DFT results

1. ω-Ti, uniaxial [1-100] strain of -1%: GFN1-xTB (tight binding) energy relative to the unstrained cell 0.721 meV/atom, uniaxial stress, positive in tension -1.713 GPa
2. Li [Fm-3m, no. 225]: vdW-DF2 elastic constant C44 13.49 GPa, Poisson's ratio (Hill average) 0.332 [experiment: Li (bcc, Im-3m): Poisson's ratio = 0.36 (polycrystal, derived from measured elastic moduli)]
3. δ-TiH2 [Fm-3m]: DFT-PBEsol density of states within about 0.2 eV of the Fermi level 0.563 states/eV per atom, mean Fermi velocity 1.953 10⁵ m/s
4. hexagonal ReB2: DFT-PBEsol volume 9.0 Å³ per atom [experiment: volume = 9.08 Å³/atom (diffraction)]
5. TaWN [P3m1]: DFT-PBEsol elastic constant C13 287.5 GPa, elastic constant C33 454.0 GPa, elastic constant C44 121.0 GPa, Drude plasma energy (mean over directions) 7.281 eV, Drude plasma energy (in the basal plane) 6.872 eV, Drude plasma energy (along c) 8.038 eV
6. Pb [Fm-3m, no. 225]: DFT-PBEsol volume 30.0 Å³ per atom [experiment: volume = 30.33 Å³/atom (diffraction)]
7. Ti2W3 [I4/mmm, no. 139]: DFT-PBEsol calculated band gap 0.00 eV
8. Li2CGe [P63/mmc, no. 194]: DFT-PBE (remark: doubtful) density of states within about 0.2 eV of the Fermi level 0.375 states/eV per atom
9. LiF [Fm-3m]: rSCAN mean electron mass 0.88 electron masses
10. SnAuLu [F-43m, no. 216], fixed ScAuSn cell: DFT-HSE06 calculated band gap 0.20 eV
11. beta-LiAl [Fd-3m]: DFT-r2SCAN density of states within about 0.2 eV of the Fermi level 0.133 states/eV per atom
12. Ga [Cmce, no. 64], [010], [001] shear strain component = +3.6%: DFT-PBEsol electron-phonon coupling constant λ 0.422, electrons' mean free path at 300 K 13.01 nm [experiment: unstrained Ga (α, Cmce): electron–phonon coupling constant = 0.4 (by McMillan's formula, from measured Tc with mu* = 0.13)]
13. tetragonal Cu3AsS4: DFT-r2SCAN (remark: without LO-TO splitting) top optical phonon 331 cm⁻¹
14. InNaRb2F6 [Fm-3m, no. 225], fixed Cs2NaInF6 cell: DFT-PBEsol shear modulus (Hill average) 17.09 GPa, Young's modulus (Hill average) 42.56 GPa, elastic constant C11 52.60 GPa, elastic constant C12 15.43 GPa, elastic constant C44 16.16 GPa
15. cristobalite-type BAsO4 [I-4, no. 82], at p = 6 GPa: DFT-PBEsol mean electron mass 0.63 electron masses
16. zinc-blende GaAs [F-43m], at 6 GPa: RPBE hole mass (harmonic mean over directions) 0.129 m_e [experiment: GaAs (F-43m) at ambient pressure: hole mass = 0.5 m_e (averaged)]
17. LaKS2 [R-3m, no. 166], (0001) plane strained biaxially by +4.5%, remaining dimensions unchanged: PET-OMAD-S (machine-learned potential) lowest optical phonon at the zone centre (negative if imaginary) 66.94 cm⁻¹
18. Be2MgP2 [P-3m1, no. 164]: PET-MAD-S 1.6 (machine-learned potential) energy of formation -0.57 eV per atom
19. LiPGeO4 [I-4, no. 82]: DFT-PBEsol mean electron mass 3.93 electron masses
20. B2NP [I-42d, no. 122]: DFT-PBEsol transverse speed of sound in a polycrystal 8.314 km/s, elastic Debye temperature 1332 K
21. rocksalt LaSb: DFT-PBEsol volume 33.6 Å³ per atom [experiment: volume = 34.35 Å³/atom (diffraction)]
22. In2NAs [R3m, no. 160]: DFT-r2SCAN density of states within about 0.2 eV of the Fermi level 0.162 states/eV per atom, mean Fermi velocity 3.751 10⁵ m/s, Drude plasma energy (mean over directions) 1.871 eV, Drude plasma energy (in the basal plane) 2.077 eV, Drude plasma energy (along c) 1.370 eV, resistivity times mean free path, ρλ (mean over directions) 61.20 10⁻¹⁶ Ω m²
23. TiHfGe2Si2 [F222, no. 22]: DFT-r2SCAN energy of formation -0.42 eV per atom
24. GaYN2 [P-4m2, no. 115]: LAK elastic constant C13 118.6 GPa, elastic constant C33 198.2 GPa, elastic constant C44 35.86 GPa, Poisson's ratio (Hill average) 0.370, longitudinal speed of sound in a polycrystal 6.000 km/s, transverse speed of sound in a polycrystal 2.723 km/s